Computed values

formula & space group & system & theory & remark & result & expt. \\
\hline
trigonal ordered InAs$_{0.5}$Sb$_{0.5}$ & P3m1 & (11-20) facet, 4.4 Å film & PBEsol & - & calculated minimum direct band gap 1.491 eV & InAs0.5Sb0.5 (alloy, zinc blende, F-43m): band gap 0.11 eV (film, 5 K, magneto-infrared transmission) \\
rhombohedral copper chromium disulfide & R3m & neutral Cr vacancy, under +3% of biaxial strain in the (0001) plane, 28-atom cell & B3LYP & doubtful: the moment doesn't fit the electron count, so bands are partly filled on this k-mesh & calculated largest energy gap near the Fermi level 1.011 eV; calculated HOMO-LUMO gap 0.000 eV; total magnetic moment per cell 15.5 μ_B; largest local magnetic moment (spin contribution) 2.997 μ_B & CuCrS2 (R3m): band gap 0.83 eV (nanostructure, UV-vis-NIR absorption) \\
brucite MgH2O2 & P-3m1 & sheet, 5 layers & PBE+D3(BJ) & - & harmonic average of the effective mass of holes over crystal directions 1.026 m₀ & - \\
NiCu$_2$ & - & film, in (111) orientation,, about 13 Å thick, with Ta for the outermost Cu & PBE & - & mean distance to the closest neighbouring atom 2.376 angstrom; distance between the outermost atomic planes 11.32 angstrom; d$_{NN}$ between a substituted site and the rest of the film 2.384 angstrom & - \\
rhombohedral scandium aluminate & R3c & - & PBEsol & - & cell length a 5.070 angstrom; unit-cell parameter c 13.14 angstrom; mass per unit volume 4.085 g/cm^3; mean distance to the closest neighbouring atom 1.913 angstrom; shortest interatomic distance d$_{min}$ 1.877 angstrom & ScAlO3 (perovskite, Pnma): density 4.28 g/cm³ \\
hexagonal Fe$_3$Pt$_3$SbAs$_2$ & P-62m & - & WC & - & total magnetic moment per atom 0.90 μB per atom & - \\
orthorhombic cesium monosilicide & Cmcm & (0 0 1) facet, 5.8 Å film & AM05 & - & electron work function 2.45 eV & - \\
hexagonal FeCo$_3$ & P-6m2 & (11-20) facet, 4.9 Å film & PBEsol & - & calculated energy gap 0.00 eV & - \\